formula  space group  system  measured  theory  remark  result
GeSi<sub>2</sub>N<sub>4</sub>  Pm  +0.5% strain applied along the [100] axis  -  PET-OMAD-S (machine-learned potential)  -  energy relative to the unstrained cell 0.242 meV/atom; uniaxial stress, positive in tension 1.349 GPa
RbI3  I4/mmm  -  -  r2SCAN  -  calculated band gap 0.00 eV
trirutile zinc tantalate  -  -  ZnTa2O6 (Pbcn): volume 11.32 Å³/atom (diffraction)  PET-OMat-S (machine-learned potential)  -  volume 11.9 Å³/atom
ordered W<sub>0.5</sub>Mo<sub>0.5</sub>Se<sub>2</sub>  -  freestanding sheet, +2.25% in-plane uniaxial strain perpendicular to the shortest lattice vector  -  MACE-MPA-0 (machine-learned potential)  without LO-TO splitting  highest zone-center phonon 312 cm-1
stannic oxide (SnO<sub>2</sub>)  P3<sub>2</sub>21  -  SnO2 (P42/mnm): volume 11.91 Å³/atom (diffraction)  SevenNet-l3i5 (machine-learned potential)  -  volume 18.0 Å³/atom
CoNi<sub>3</sub>Si<sub>8</sub>  C2/m  biaxially strained by -0.75% in the (010) plane  -  PBE  -  lattice constant a 12.59 Å; lattice constant b 3.855 Å; lattice constant c 6.559 Å; density 4.873 g/cm³; mean distance to the nearest neighbour 2.314 Å; shortest distance from Si to its first shell of neighbours 2.300 Å
SnCdSe<sub>2</sub>  -  freestanding sheet, uniaxially strained by +3% along a shortest lattice vector  -  WC  -  hole mass (harmonic mean over directions) 0.677 m_e
Ca<sub>2</sub>SnPI<sub>3</sub>  P4/mmm  -  -  PET-OMat-S (machine-learned potential)  -  elastic constant C44 10.48 GPa; Poisson's ratio (Hill average) 0.279; longitudinal speed of sound in a polycrystal 3.598 km/s; transverse speed of sound in a polycrystal 1.993 km/s; elastic Debye temperature 203.0 K
NaCuVO<sub>4</sub>  Cmcm  -  -  PET-OMat-S (machine-learned potential)  without LO-TO splitting  highest zone-center phonon 846 cm-1
Bi<sub>3</sub>Se<sub>4</sub>  R-3m  +0.8% strain applied along the [1-100] axis  unstrained Bi3Se4 (R-3m): a = 4.23, c = 40.4 Å (powder XRD)  PBE+D3(BJ)  -  lattice constant c 36.83 Å; density 7.903 g/cm³; mean distance to the nearest neighbour 2.909 Å; shortest distance from Se to its first shell of neighbours 2.862 Å; longest distance from Se to its first shell of neighbours 3.148 Å; mean transverse strain -0.405 %
MgMnSSe  Pmm2  at the lattice parameters of MgZnSSe  -  PW91+U  -  magnetic moment 1.25 μB/atom
AlB2-type TaB2  P6/mmm  at 4 GPa  -  SCAN  -  density of states within about 0.2 eV of the Fermi level 0.317 states/eV per atom; mean Fermi velocity 9.347 10⁵ m/s
cubic strontium stannate  -  -  -  rigid-ion Morse (force field)  -  bulk modulus 155 GPa
Al2BN3  P3m1  at 6 GPa  -  PBEsol  doubtful  electron effective mass 0.56 m_e
VFeP<sub>2</sub>S<sub>6</sub>  C2  biaxially strained by -1% in the (001) plane  -  rVV10  -  magnetic moment 0.10 μB/atom
Cd2SSe  R3m  +0.5% biaxial strain in the (0001) plane  -  SevenNet-l3i5 (machine-learned potential)  -  energy relative to the unstrained cell 0.351 meV/atom; mean in-plane stress, positive in tension 0.401 GPa
zinc blende aluminium phosphide  F-43m  -  smallest direct gap 3.62 eV (experimental value from Madelung's handbook)  B3PW91  -  calculated smallest direct gap 4.611 eV
ordered Mg<sub>0.5</sub>Cd<sub>0.5</sub>Se  R3m  at the lattice parameters of MgZnSe<sub>2</sub>  -  HSE06@PBE  -  calculated band gap 2.53 eV
TiNbRu<sub>4</sub>Al<sub>2</sub>  R-3m  +1% biaxial (0001) strain at constant perpendicular cell length  -  r²SCAN+rVV10  -  density of states within about 0.2 eV of the Fermi level 0.550 states/eV per atom
PtPd<sub>2</sub>NiGe<sub>2</sub>  P-4m2  -  -  PBE  -  volume 15.0 Å³/atom
RbMnV<sub>2</sub>O<sub>7</sub>  P2/c  -  -  r2SCAN  -  magnetic moment 0.36 μB/atom
NiAs-type chromium monotelluride  -  (0001)-layered antiferromagnetic order  -  PBE  doubtful  density of states within about 0.4 eV of the Fermi level 0.987 states/eV per atom
Co<sub>3</sub>PtNi<sub>4</sub>Si<sub>4</sub>  Pm  -  -  SevenNet-0 (machine-learned potential)  -  formation energy -0.54 eV/atom
La<sub>2</sub>ScAlO<sub>6</sub>  R-3  -  -  SevenNet-l3i5 (machine-learned potential)  -  bulk modulus 167 GPa
CoNiAl<sub>2</sub>  Pm  -  -  PET-OMat-S (machine-learned potential)  -  volume 12.4 Å³/atom
AuZn2Ga2  Ccc2  -1.5% biaxial strain in the (010) plane  -  TPSS  doubtful: the k-mesh, or the interpolation on it, may be too coarse  density of states within about 0.2 eV of the Fermi level 0.289 states/eV per atom
NbWSSe3  P3m1  -  -  PET-MAD-S 1.6 (machine-learned potential)  doubtful: it includes the strain energy of another functional's geometry  formation energy -0.84 eV/atom
rhombohedral antimony triselenide  -  -  -  LDA  -  elastic constant C44 37.84 GPa; Poisson's ratio (Hill average) 0.249
cobalt dioxide (CoO<sub>2</sub>)  -  freestanding sheet, +3.2% in-plane uniaxial strain perpendicular to the shortest lattice vector  -  PBEsol  -  calculated band gap 0.00 eV
InB<sub>3</sub>N<sub>4</sub>  P-6m2  -  -  PBE+D2  -  density of states within about 0.2 eV of the Fermi level 0.084 states/eV per atom
ordered MgSn<sub>0.5</sub>Si<sub>0.5</sub>O<sub>3</sub>  R3  +3.6% strain applied along the [0001] axis  -  PBE+D3(BJ)  -  energy relative to the unstrained cell 9.627 meV/atom; uniaxial stress, positive in tension 8.383 GPa
ZrMoPCl  Pmm2  -  -  PBE+D3(BJ)  -  density 6.270 g/cm³; mean distance to the nearest neighbour 2.521 Å; lattice constant a 3.213 Å; lattice constant b 3.442 Å; lattice constant c 6.073 Å; mean distance from the Cl site to its 4 nearest neighbours 2.653 Å